Simulation summary

Compound	Space group	System	Theory	Remark	Result	measured
LaMoO4Cl	P21/c	-	r2SCAN	-	bulk modulus B0 71 GPa	-
LiSr₂SiB₃O₉	P6₃/m, #176	-	r2SCAN	-	total magnetic moment per atom 0.00 Bohr magnetons per atom	-
Re₂B	I4/mcm, #140	-	r2SCAN	-	formation energy -0.20 eV atom⁻¹	-
K₃Cr₂V₂F₁₃	I4/mmm, #139	-	HSE06	-	calculated band gap Eg 0.00 eV	-
Ta₆C₂NCl₆	C2/m, #12	-	r2SCAN+rVV10	-	sliding energy barrier 1.60 meV/Å²; interlayer slip barrier (harder-to-shear interface if there are two) 1.60 meV/Å²	-
La7Al8ThO24	R32	-	r2SCAN	-	formation energy -3.58 eV atom⁻¹	-
t-hafnia	-	-	PBE0	-	formation energy -3.60 eV atom⁻¹	HfO2 (phase not stated): formation enthalpy -1094 kJ/mol, or -3.78 eV/atom
RbSc₃O₅	C2/m, #12	-	r2SCAN+rVV10	-	volume 13.9 Å³ per atom	-
4H-silicon carbide	-	-	r2SCAN+rVV10	-	volume 10.3 Å³ per atom	SiC (51-layer polytype, R3m): volume 10.34 Å³/atom (diffraction)
CdIn₄As₄S	R3m, #160	-	r2SCAN+rVV10	-	volume 27.6 Å³ per atom	-
SrCa₂Al₆C₆	Pnma, #62	-	evGW0	-	calculated band gap Eg 2.48 eV	-
MnIrBi₄(102) surface	P2₁2₁2, #18	-	r2SCAN+rVV10	-	surface formation energy 0.78 J m-2	-
GaAl₃O₆	C2/m, #12	-	r2SCAN	-	volume 9.6 Å³ per atom	-
MgNiZrTi₃O₁₀	P2/m, #10	-	HSE06	-	site magnetic moment (max.) 1.69 μ_B; magnetisation μ0M 0.00 T; ferromagnetic stabilization energy relative to the lowest competing magnetic order -2 meV per magnetic atom	-
Fe(NO3)2	C2/c	-	r2SCAN+U+rVV10	-	calculated band gap Eg 2.38 eV	-
BaNiO₂	P3₁21, #152	-	r2SCAN+U	-	volume 16.6 Å³ per atom	BaNiO2 (Cmcm): volume 15.66 Å³/atom (diffraction)
CsGd₃Cu₂O₆	R3̄m, #166	-	r2SCAN+U+rVV10	-	total magnetic moment per atom 0.00 Bohr magnetons per atom	-
ScHf4O9(OH)	Pca21	-	r2SCAN	-	rigidity modulus 88 GPa; elastic modulus (E) 229 GPa	-
LuWN3	C2/c	-	HSE06	-	calculated Eg (direct) 3.21 eV; calculated Eg^SOC 3.15 eV	-
BSCl	P321, #150	-	optB86b-vdW	-	formation energy -0.70 eV atom⁻¹	-
RbBa₂PCl₂(011̄2) surface	P3̄m1, #164	-	band alignment in G0W0 (on r2SCAN's bands)	-	E_vac − E_VBM at the G0W0 level 3.88 eV; electron affinity χ of the lowest-energy surface from G_0W_0 1.17 eV	-
LuNi₃Cu₂(112̄3) surface	R3m, #160	spin-unpolarized	r2SCAN	-	surface formation energy 2.02 J m-2	-
KRh₆As₄	P6̄m2, #187	-	LDA	-	calculated band gap Eg 0.00 eV	-
CsRh₄GeSiAs	Pmmm, #47	-	PBEsol	-	theoretical density 7.47 g/cm³; energy relative to competing phases 49 meV/atom; DOS at EF 0.35 per eV per atom	-
Lu₄C₃	I4̄3d, #220	-	r2SCAN+rVV10	-	formation energy -0.54 eV atom⁻¹	-
Y₁₂Si₂₄N₄₃	Cmm2, #35	neutral Vac_{N}, at the N-rich extreme	r2SCAN	-	E_form 3.42 eV	-
ullmannite-type IrSbS	-	-	HSE06	-	calculated band gap Eg 2.20 eV	-
RhIr	I41/amd	-	r2SCAN	-	formation energy -0.03 eV atom⁻¹	-
AgAuAl₂O₄	P6̄m2, #187	-	r2SCAN	-	formation energy -2.13 eV atom⁻¹	-
molybdenum(III) oxide (Mo₂O₃)	R3̄c, #167	-	r2SCANh	-	calculated Eg (direct) 0.19 eV; theoretical density 7.45 g/cm³	-
La₁₂TiPd₁₂Sn₁₁	Amm2, #38	-	r2SCAN	the magnetic order is undecided	site magnetic moment (max.) 1.34 μ_B; magnetisation μ0M 0.00 T; Fermi-level spin polarization magnitude 0.00 %; ferromagnetic stabilization energy relative to the lowest competing magnetic order -1 meV per magnetic atom	-
W₂CrZn₃Al₆	P2₁/m, #11	-	r2SCAN+rVV10	-	calculated band gap Eg 0.00 eV	-